Calculated properties

When monoclinic HfTiZr8In2 [C2/m] is calculated with DFT-r2SCAN, the density of states within about 0.4 eV of the Fermi level is 1.133 states/eV per atom, the shear modulus (Hill average) is 40.16 GPa, the Young's modulus (Hill average) is 106.0 GPa, the energy of mixing from HfZr4In and TiZr4In in the Cmmm structure is 2.276 meV/atom, the Poisson's ratio (Hill average) is 0.320 and the longitudinal speed of sound in a polycrystal is 4.533 km/s. We ran MVS on orthorhombic Mg2YAg [Cmcm] and found that its density of states within about 0.4 eV of the Fermi level is 0.546 states/eV per atom. When tetragonal TiAu2 [I4/mmm] is calculated with BLYP, the density of states within about 0.4 eV of the Fermi level is 0.689 states/eV per atom, the spin polarisation near the Fermi level is 30.40 % and the largest spin moment on one atom is 0.381 μB. We ran r2SCAN+rVV10 on antiperovskite Ni3ZnC and found that its density of states within about 0.4 eV of the Fermi level is 0.677 states/eV per atom. We ran r2SCAN+SOC on neutral V_Ge (site 1 of 3) in tetragonal Sr2Rh3PdGe4 [P-4m2] (30-atom cell) and found that its density of states within about 0.4 eV of the Fermi level is 0.588 states/eV per atom. When W2RuIr [C2/m] is calculated with DFT-PBEsol, the density of states within about 0.4 eV of the Fermi level is 0.859 states/eV per atom and the energy of mixing from WIr and WRu in the Pmma structure is -9.245 meV/atom. When tetragonal Ta3NbW4 [I4mm] is calculated with DFT-PBEsol, the density of states within about 0.4 eV of the Fermi level is 0.674 states/eV per atom and the energy of mixing from NbW and TaW in the P4/nmm structure is -0.331 meV/atom. We ran DFT-HSE06 on Ag_Zn (site 1 of 3) in monoclinic Ca2Zn3Al [Cm] (16.7% Ag) and found that its density of states within about 0.4 eV of the Fermi level is 0.392 states/eV per atom. When a neutral Mg-on-Zn antisite in SrMg8Zn4 [C2/m] (26-atom cell) is calculated with HISS (remark: doubtful), the density of states within about 0.4 eV of the Fermi level is 0.317 states/eV per atom. We ran DFT-PBEsol on Sc_Pt in isoferroplatinum (FePt3) (1 in 24) (remark: not the ground state) and found that its density of states within about 0.4 eV of the Fermi level is 1.021 states/eV per atom, its spin polarisation near the Fermi level is -43.12 % and its largest spin moment on one atom is 3.227 μB. We ran DFT-r2SCAN on Sb_Ni in tetragonal Ni2B [I4/mcm] (1 in 16) and found that its density of states within about 0.4 eV of the Fermi level is 0.478 states/eV per atom. We ran optPBE-vdW on triclinic Zr2IrP [P-1] and found that its density of states within about 0.4 eV of the Fermi level is 0.698 states/eV per atom. We ran DFT-r2SCAN on V2Mo13 [P-1] and found that its density of states within about 0.4 eV of the Fermi level is 0.530 states/eV per atom. When tetragonal MgAgSn [I4/mmm] is calculated with DFT-r2SCAN, the density of states within about 0.4 eV of the Fermi level is 0.333 states/eV per atom. We ran DFT-r2SCAN on orthorhombic LiAg4Cu [Amm2] and found that its density of states within about 0.4 eV of the Fermi level is 0.274 states/eV per atom. We ran BLYP on Fe_Ir in hexagonal BaIr2In9 [P6/mmm] (1 in 4) and found that its density of states within about 0.4 eV of the Fermi level is 0.303 states/eV per atom. We ran LAK on trigonal TaNb2SiC4 [P3m1] and found that its density of states within about 0.4 eV of the Fermi level is 0.386 states/eV per atom. When a neutral Y vacancy (site 1 of 2) in Y2ZnGa3 [P3m1] (24-atom cell) is calculated with DFT (LDA), the density of states within about 0.4 eV of the Fermi level is 0.363 states/eV per atom. When Si_Ge (9-fold site) in orthorhombic Zr5Ge3 [Fmmm] (1 in 12) is calculated with r2SCAN+SOC, the density of states within about 0.4 eV of the Fermi level is 0.862 states/eV per atom. When Na_Al in 2H Cu3Al martensite (25% Na) is calculated with r2SCAN+D3(BJ)-ATM, the density of states within about 0.4 eV of the Fermi level is 0.285 states/eV per atom. When Pt substituting for Rh in Y2RhSi2 [C2/m] (1 in 6) is calculated with WC, the density of states within about 0.4 eV of the Fermi level is 0.624 states/eV per atom. We ran BLYP on Ti_La in orthorhombic SrLaNiO4 [Cmcm] (1 in 4) and found that its density of states within about 0.4 eV of the Fermi level is 0.203 states/eV per atom, its spin polarisation near the Fermi level is 4.76 %, its net spin moment of the cell is 4.241 μB and its largest spin moment on one atom is 1.093 μB. When neutral V_Ge (site 4 of 6) in rhombohedral SnGe3 [R3m] (32-atom cell) is calculated with r2SCAN+rVV10, the density of states within about 0.4 eV of the Fermi level is 0.177 states/eV per atom. When rhombohedral Sc8CS4 [R-3m] is calculated with DFT-HSE06, the density of states within about 0.4 eV of the Fermi level is 0.416 states/eV per atom. When cubic CaIn5O8 [F-43m] is calculated with AM05, the density of states within about 0.4 eV of the Fermi level is 0.102 states/eV per atom. We ran r2SCAN+D3(BJ)-ATM on neutral Cu_i in tetragonal Cd2SnSiAs4 [I-42m] (32-atom cell) and found that its density of states within about 0.4 eV of the Fermi level is 0.131 states/eV per atom. When neutral V_Au in rhombohedral PdAu2Zn2 [R-3m] (35-atom cell) is calculated with DFT-PBEsol, the density of states within about 0.4 eV of the Fermi level is 0.254 states/eV per atom. We ran DFT-PBEsol on a neutral In vacancy in YPd9In2 [P4/mmm] (24-atom cell) and found that its density of states within about 0.4 eV of the Fermi level is 0.843 states/eV per atom. When a neutral Pd-on-Au antisite in Sc4PdAu2Ga [R-3m] (32-atom cell) is calculated with DFT-r2SCAN, the density of states within about 0.4 eV of the Fermi level is 0.638 states/eV per atom. Experiment gives Co2FeSi (Fm-3m) an ordered moment of 2.6 μB (L2_1 full Heusler, for Fe, 300 K, XMCD at L2). We ran r2SCAN+rVV10 on Heusler Co2FeSi and found that its density of states within about 0.4 eV of the Fermi level is 0.319 states/eV per atom, its spin polarisation near the Fermi level is -13.54 % and its largest spin moment on one atom is 3.115 μB. When tetragonal Zr3In [I4/mmm] is calculated with r2SCAN+SOC, the density of states within about 0.4 eV of the Fermi level is 0.883 states/eV per atom. When cubic Ba4PbSn3O12 [Im-3m] is calculated with DFT-PBEsol, the density of states within about 0.4 eV of the Fermi level is 0.263 states/eV per atom.